DFT results

Cr₂GaN MAX phase | r2SCAN+rVV10 | mean atomic volume 11.5 Å^3/atom
chromium oxyhydroxide (space group Pmn2₁) | HSE06 | mean atomic volume 7.8 Å^3/atom [lab value: volume 7.82 Å³/atom (diffraction)]
TlLu2SCl5 (space group P-1) | PBE | mean atomic volume 33.2 Å^3/atom
Rb3Np4O13 (space group Cmcm) | r²SCAN | density ρ 7.54 g/cc | crystal binding energy relative to isolated atoms 5.62 eV/atom
europium thiosilicate (space group P2₁/m) | PBE | mean atomic volume 23.9 Å^3/atom [lab value: volume 23.94 Å³/atom (diffraction)]
Lu₃Au₃Sb₄ (space group I-43d) | r²SCAN | mean atomic volume 23.5 Å^3/atom
NaH₂BS₃O₁₂ (space group C2) | HSE06 | calculated electronic band gap 8.21 eV
MgZr2In7 (space group P4/m) | r²SCAN | net spin moment 0.00 μB/atom